1. ordered Ga₀.₅Al₀.₅Sb in P4̄m2, #115, -3% biaxial strain in (001), no Poisson relaxation: RPBE (remark: without LO-TO splitting) ω_max(Γ) 339 cm-1
2. TeO₃ in R3̄c, #167, sheared by +1.12% between the [0001] and [112̄0] axes: GGA-PBEsol (remark: without LO-TO splitting) ω_max(Γ) 787 cm-1
3. MoSTe in R3m, #160, -3% isotropic strain within the (0001) plane: LDA (remark: without LO-TO splitting) ω_max(Γ) 434 cm-1
4. rutile-type CaBr₂: r²SCAN (remark: without LO-TO splitting) ω_max(Γ) 209 cm-1
5. NiSc in Pm-3m, +3% biaxial strain in the (001) plane: MACE-MPA-0 (machine-learned potential) (remark: without LO-TO splitting) ω_max(Γ) 159 cm-1
6. YPb₂TaO₆ (yttrium lead tantalum oxide) in Amm2, #38, +4.5% uniaxial strain parallel to [010]: r²SCAN+rVV10 (remark: without LO-TO splitting) ω_max(Γ) 806 cm-1
7. Ge2SnTiO6 in Amm2: SevenNet-l3i5 (machine-learned potential) (remark: without LO-TO splitting) ω_max(Γ) 690 cm-1
8. ordered Cd₀.₅Hg₀.₅S in P3m1, #156, -2.4% isotropic strain within the (101̄0) plane: GGA-PBE (remark: without LO-TO splitting) ω_max(Γ) 300 cm-1
9. CsCl-type CuY: optB86b-vdW (remark: without LO-TO splitting) ω_max(Γ) 145 cm-1
10. HfTi₂Cr₂N₅ (hafnium titanium chromium nitride) in R3m, #160: SevenNet-l3i5 (machine-learned potential) (remark: without LO-TO splitting) ω_max(Γ) 585 cm-1
11. BaZrS3 in P63/mmc: MACE-MPA-0 (machine-learned potential) (remark: without LO-TO splitting) ω_max(Γ) 348 cm-1
12. strontiofluorite (SrF₂): rev-vdW-DF2 (remark: doubtful; without LO-TO splitting) ω_max(Γ) 309 cm-1 [observed: highest zone-centre phonon 383 cm⁻¹ (fluorite, 300 K)]
13. ordered In₀.₅Ga₀.₅As in P3m1, #156, -3% isotropic strain within the (101̄0) plane: PBEsol+D3(BJ) (remark: without LO-TO splitting) ω_max(Γ) 275 cm-1
14. AlBNP in P6̄m2, #187: PBE+D3(BJ) (remark: doubtful; without LO-TO splitting) ω_max(Γ) 1023 cm-1
15. intermetallic RuNi in P4/mmm, #123: GGA-PBEsol (remark: without LO-TO splitting) ω_max(Γ) 242 cm-1
16. spinel Ge₃N₄: GGA-PBE (remark: without LO-TO splitting) ω_max(Γ) 795 cm-1 [observed: highest zone-centre phonon 856 cm⁻¹ (powder, Raman spectroscopy)]